crystal, symmetry, system, functional, remark, calculated band gap [eV], lab value
monoclinic Na2Mn2C12O12·2H2O, "P21/c, No. 14", -, HSE06, -, 3.86, -
orthorhombic Ba3Co2O7, "Ccce, No. 68", -, HSE06, -, 1.21, -
orthorhombic KDyZnO3, "Cmcm, No. 63", -, HSE06, 4f levels left out, 4.29, -
orthorhombic SrSn2O3, "Pcca, No. 54", -, r2SCAN+rVV10, -, 2.27, -
triclinic Mg15HgCd8Te8Se16, "P1, No. 1", -, HSEsol, -, 2.51, -
ZnMoTeO6, P21212, -, DD-RSH-CAM with spin-orbit coupling, -, 5.13, -
orthorhombic Tl2SnO3, "Pnma, No. 62", -, HSE06, -, 1.98, -
ilmenite cadmium metatitanate, -, -, HSE06, -, 4.66, "CdTiO3 (R-3): band gap = 4.03 eV (film, 174.85 nm, UV-Vis transmission)"
K2NbF6, P-3m1, -, r2SCAN+rVV10, -, 0.92, -
triclinic TlRe3Se4Cl2, "P-1, No. 2", -, HSE06, -, 2.19, -
tetragonal In2MoO6, "P42/mnm, No. 136", -, r2SCAN+U+rVV10, -, 1.55, -
trigonal MgSb4Te7, "P-3m1, No. 164", -, HSE06+D3, -, 0.34, -
2H-carborundum, -, -, DD-r2SCANH, -, 3.53, band gap = 3.2 eV (2H)
orthorhombic Zn2AlO2N, "Cmc21, No. 36", -, HSE06, -, 3.28, -
orthorhombic BaIn4Se7, "Pmn21, No. 31", -, r2SCAN+rVV10, -, 1.65, -
tetragonal CaGaAlSe4, "P4/nbm, No. 125", -, HSE06, -, 3.31, -
trigonal CaAs2O6, "P-31m, No. 162", -, HSE06, -, 5.78, -
monoclinic CaGeSe2, "Pm, No. 6", start: r²SCAN, GW (G0W0@r2SCAN), -, 1.25, -
triclinic Ag8Mg3PtGa4F28, "P1, No. 1", -, HSE06, -, 2.64, -
cubic Ca6HfO8, "Fm-3m, No. 225", -, DD-RSH-CAM with spin-orbit coupling, -, 7.72, -
triclinic Cu16CoIn7O32, "P1, No. 1", -, r2SCAN+U, -, 0.37, -
orthorhombic Sr2Pd2Bi3, "Cmcm, No. 63", -, r2SCAN+rVV10, -, 0.00, -
PrB3O6, C2/c, -, HSE06, 4f levels left out, 7.35, -
orthorhombic Na2AuBi, "Cmcm, No. 63", -, HSE06, -, 0.66, -